Computed values

ordered Sc₀.₅In₀.₂₅Al₀.₂₅N (11-20) (R-3m), slab thickness = 7.9 Å by PBE0 → ionization potential 4.70 eV
beta-Ge₃N₄ (0001), slab thickness = 7.7 Å by DFT (PBEsol) → ionization potential 6.00 eV
4H-SiC (P63mc), (10-10) surface, 8.0 Å film, hydrogen-capped by HSE06@PBE → ionization potential 5.65 eV
Ba2PCl (R-3m), (11-20) surface, 6.9 Å film by HSE06@PBE → ionization potential 3.28 eV
α-MgH2 (P42/mnm), (100) surface, 9.0 Å film by HSE06@PBE → ionization potential 6.85 eV
MgSnSSe (11-20) (R3m), slab thickness = 7.8 Å by HSE06@PBE → ionization potential 5.03 eV
Ga₂NAs, thin film exposing the (11-20) face, thickness t ≈ 7 Å (ordered-cell indices), Sb substitution at the outermost As sites by r2SCAN+rVV10 → ionization potential 4.90 eV
SnPS₃, two-dimensional crystal by DFT (PBE) → ionization potential 5.79 eV
GaAlO₃ (11-20) (R3c), slab thickness = 7.3 Å by DFT-LDA → ionization potential 7.34 eV
ordered GeS₀.₅Se₀.₅ (P2₁/m), two-dimensional crystal, layer number N = 1 by HSE06@PBE → ionization potential 4.81 eV [experimental value: GeS0.5Se0.5 (alloy, Pnma): ionisation energy 5.6 eV (XPS)]
wurtzite HgTe (10-10), slab thickness = 4.0 Å by DFT (PBEsol) → ionization potential 5.04 eV [experimental value: HgTe (F-43m): ionisation energy 5.5 eV (photoelectric threshold)]
high-temperature clinoenstatite (MgSiO₃), (001) surface plane, slab thickness = 9.8 Å by DFT (PBEsol) → ionization potential 6.20 eV